Calculations on AgMn2GaTe4 (I-42m) with MACE-MPA-0 (machine-learned potential) (remark: not the ground state) yield a lowest optical phonon at the zone centre (negative if imaginary) of 41.29 cm⁻¹.
Calculations on CaV2O6 (C2/m) with MS0 (remark: doubtful) yield a hole mass (harmonic mean over directions) of 3.419 m_e.
With PET-OMat-S (machine-learned potential), we obtain for RhAg6 (I4/mmm) an energy of formation of 0.09 eV/atom.
As measured, BiO2 (P21/m) has a volume of 23.80 Å³/atom (298 K, diffraction). With MACE-MPA-0 (machine-learned potential), we obtain for BiO<sub>2</sub> (P4<sub>2</sub>/mnm, #136) (started as Imma) a volume of 15.9 Å³/atom.
With r2SCAN, we obtain for Zr<sub>2</sub>Co<sub>2</sub>Ni (Immm, #71) (+1.6% biaxial strain in the (001) plane) a lattice constant a of 4.018 Å, a lattice constant b of 5.113 Å, a lattice constant c of 7.349 Å, a density of 7.897 g/cm³, a mean distance to the nearest neighbour of 2.420 Å and a shortest distance from Co to its first shell of neighbours of 2.262 Å.
With LDA (VWN), we obtain for HfAuGa (P-62m, #189) (on the lattice of HfRhGa) a calculated band gap of 0.00 eV.
With LDA, we obtain for AgTiSnS<sub>4</sub> (Imma, #74) (+1% uniaxial strain along [001]) a density of states within about 0.4 eV of the Fermi level of 0.330 states/eV per atom.
With r2SCAN, we obtain for cubic Ba2BiTaO6 (Fm-3m) a volume of 15.9 Å³/atom.
With r2SCAN+D3(BJ), we obtain for C<sub>18</sub>H<sub>10</sub>Cl<sub>2</sub>O<sub>2</sub>Se<sub>2</sub> (P-1, #2) a volume of 11.3 Å³/atom.
With HSEsol, we obtain for Rb2SnBr2I2 (I4/mmm) (on the lattice of Rb2GeBr2I2) a calculated smallest direct gap of 0.905 eV and a hole mass (harmonic mean over directions) of 0.082 m_e.
Calculations on Ga<sub>4</sub>N<sub>2</sub>AsSb (P-4m2, #115) with WC yield a density of states within about 0.2 eV of the Fermi level of 0.236 states/eV per atom.
With r2SCAN, we obtain for Zr<sub>3</sub>InN<sub>2</sub> (P6<sub>3</sub>/mmc, #194) (at 16 GPa) a density of states within about 0.4 eV of the Fermi level of 0.437 states/eV per atom.
With OFR2, we obtain for SnS<sub>3</sub> (P4/nmm, #129) a density of states within about 0.2 eV of the Fermi level of 0.294 states/eV per atom.
Measurements on unstrained InP (F-43m) find a volume of 25.03 Å³/atom (diffraction). With HSE06, we obtain for rock-salt InP (Fm-3m, #225) (+1.6% uniaxial strain along [110]) a volume of 20.7 Å³/atom.
Calculations on Nb2MnFeIr2Al2 (P-4m2) (+0.75% biaxial strain in the (001) plane) with PBEsol yield a density of states within about 0.2 eV of the Fermi level of 0.280 states/eV per atom, a spin polarisation near the Fermi level of 68.59 %, a largest spin moment on one atom of 1.250 μB, an energy relative to the unstrained cell of 1.497 meV/atom and a mean in-plane stress, positive in tension of 2.435 GPa.
Calculations on YPd<sub>4</sub>Cu<sub>2</sub>Ga (R-3m, #166) with PBEsol yield a density of states within about 0.2 eV of the Fermi level of 0.446 states/eV per atom.
Calculations on Sr<sub>4</sub>Te<sub>3</sub> (R-3m, #166) (-0.8% uniaxial strain along [1-100]) with GAM yield a calculated band gap of 0.00 eV.
With HSE06, we obtain for Y3Hg4Al2 (C2/m) an energy of formation of -0.57 eV/atom.
With HSE06, we obtain for SrSc<sub>2</sub>O<sub>4</sub> (Ama2, #40) a mean electron mass of 0.53 m_e.
With HSE06, we obtain for LuNi<sub>4</sub>Ga<sub>2</sub>Al (R-3m, #166) a calculated band gap of 0.00 eV.
Calculations on Mn<sub>2</sub>Co<sub>3</sub>In (P-3m1, #164) with r2SCAN yield a net moment of 1.52 μB/atom.
With vdW-DF3-opt2, we obtain for monteponite (CdO) a density of states within about 0.2 eV of the Fermi level of 0.256 states/eV per atom and a mean Fermi velocity of 2.288 10⁵ m/s.
Calculations on Mg<sub>2</sub>SiTe<sub>4</sub> (I-42m, #121) with revTPSS yield a mean electron mass of 0.61 m_e.
With PET-MAD-S 1.6+D3(BJ) (machine-learned potential), we obtain for Sn3S2Se4 (P3m1) a lowest optical phonon at the zone centre (negative if imaginary) of 20.78 cm⁻¹.